Simulation summary

AgCuSn (I4mm); DFT-PBEsol; calculated energy gap 0.00 eV
EuRh$_{2}$Si (P6$_{3}$/mmc, No. 194); PBE+U; volume 17.8 A^3/atom
MgPtO$_{2}$ (R$\bar{3}$m, No. 166); SCAN; D(E) averaged from about 0.2 eV below to about 0.2 eV above E$_{F}$ 0.803 states/eV per atom; ⟨v$_{F}$⟩ 2.486 10⁵ m/s
cubic PbHfO3 (Pm-3m); DFT-PBE (remark: doubtful); hole conductivity effective mass (directional harmonic mean) 1.686 mₑ
SrMg2CaH8 (P-3m1); PET-OMat-S (machine-learned potential); lowest zone-centre optic mode frequency (negative when imaginary) -424.8 cm^-1
TaNb$_{2}$V$_{2}$N$_{5}$ (R3m, No. 160); PET-OMAD-S (machine-learned potential); G$_{VRH}$ 119.3 GPa; modulus of elasticity (Hill average) 315.8 GPa; elastic stiffness coefficient c$_{11}$ 447.7 GPa; elastic stiffness coefficient c$_{12}$ 172.5 GPa; elastic stiffness coefficient c$_{13}$ 258.0 GPa; elastic stiffness coefficient c$_{33}$ 410.5 GPa
ordered W$_{0.5}$Mo$_{0.5}$S$_{0.5}$Se$_{1.5}$ (P3m1, No. 156), biaxial ε$_{∥}$ = -3%, (0001) plane; GFN1-xTB (tight binding) (remark: doubtful); hole conductivity effective mass (directional harmonic mean) 0.961 mₑ
MnGa (Pm$\bar{3}$m, No. 221); DFT-PBE (remark: not the ground state); calculated density 7.279 g/cm3; mean NN distance 2.643 Å; unit-cell edge length a 3.052 Å; mean Ga-site bond distance (CN = 8) 2.643 Å
Ga4PAs3 (R3m), +1% biaxial strain in the (0001) plane, other dimensions held; PBE0; calculated energy gap 1.69 eV [expt.: Ga4PAs3 (alloy, F-43m): band gap = 1.72 eV (film, photoluminescence)]
ordered In$_{0.5}$Ga$_{0.5}$Sb (P3m1, No. 156); MACE-MPA-0 (machine-learned potential) (remark: without LO-TO splitting); maximum zone-center phonon frequency (no LO-TO splitting) 196 cm^-1
Ti$_{4}$V$_{2}$CN (P$\bar{3}$m1, No. 164); SevenNet-0 (machine-learned potential) (remark: without LO-TO splitting); maximum zone-center phonon frequency (no LO-TO splitting) 590 cm^-1
TaHfCN (R3m); DFT (LDA); D(E) averaged from about 0.2 eV below to about 0.2 eV above E$_{F}$ 0.292 states/eV per atom; ⟨v$_{F}$⟩ 7.799 10⁵ m/s